| crystal | symmetry | system | method | V/N [Å^3/atom] | measured |
|---|---|---|---|---|---|
| SrCo$_2$ZrO$_6$ | No. 123 | at 3 GPa | optB88-vdW | 10.2 | - |
| KF | Fm-3m | - | PET-OMAD-S (machine-learned potential) | 18.7 | volume 19.11 Å³/atom (diffraction) |
| Pb$_2$Si$_3$Ge$_5$ | No. 119 | - | PET-MAD-S 1.6 (machine-learned potential) | 25.2 | - |
| Sb2Te3 | R-3m | -0.5% biaxial strain in the (0001) plane | PET-MAD-S 1.6+D3(BJ) (machine-learned potential) | 32.7 | unstrained Sb2Te3 (R-3m): volume 31.97 Å³/atom (302 K, diffraction) |
| W$_2$MoReTe$_8$ | No. 6 | +1.6% biaxial strain in the (001) plane | PBE+D3(BJ) | 24.8 | - |
| Cd$_6$SSe$_5$ | No. 156 | - | PET-MAD-S 1.6 (machine-learned potential) | 28.2 | - |
| PbHg$_2$SSe$_2$ | No. 164 | - | PBE | 25.0 | - |
| Ga$_3$N$_2$P | No. 156 | - | PBEsol | 14.0 | - |
| Mo$_9$PtNiCu | No. 99 | - | MACE-MPA-0 (machine-learned potential) | 14.9 | - |
| Co$_2$Ni$_2$GeSi$_3$ | No. 6 | -3% biaxial strain in the (100) plane | PBEsol | 11.6 | - |
| CuO | P63mc | - | TPSS | 11.4 | CuO (C2/c): volume 10.13 Å³/atom (diffraction) |
| SrPbHfTiO$_6$ | No. 82 | -2% biaxial strain in the (100) plane | PBE | 12.9 | - |
| h-BN | P63/mmc | - | LDA | 8.8 | volume 9.04 Å³/atom (diffraction) |
| PtCo$_7$Ge$_7$Si | No. 8 | -3% biaxial strain in the (010) plane | r2SCAN+rVV10 | 12.9 | - |
| GaBPAs | No. 156 | -0.8% biaxial strain in the (0001) plane | LDA | 16.2 | - |
| Ta$_2$Mo$_2$O$_{11}$ | No. 166 | - | LDA | 14.7 | - |
| Mg2Zn3O5 | I-4m2 | at 12 GPa | rigid-ion Morse (force field) | 11.0 | - |
| PtS | P42/mmc | - | MACE-MPA-0 (machine-learned potential) | 19.1 | volume 18.36 Å³/atom (diffraction) |
| InAlSb$_2$ | No. 115 | - | PBEsol | 31.7 | - |
| La$_3$Co$_2$ | No. 148 | - | PET-OMat-S (machine-learned potential) | 24.8 | - |
| Nb$_2$CN | No. 123 | +1% biaxial strain in the (001) plane | r²SCAN | 11.2 | - |
| TaGeSi | No. 43 | - | r²SCAN | 15.4 | - |
| Cr3Si-type Ti$_3$Hg | - | - | PBE | 17.6 | volume 17.44 Å³/atom (diffraction) |
| Ga$_5$InAsSb$_5$ | No. 25 | - | LDA | 27.8 | - |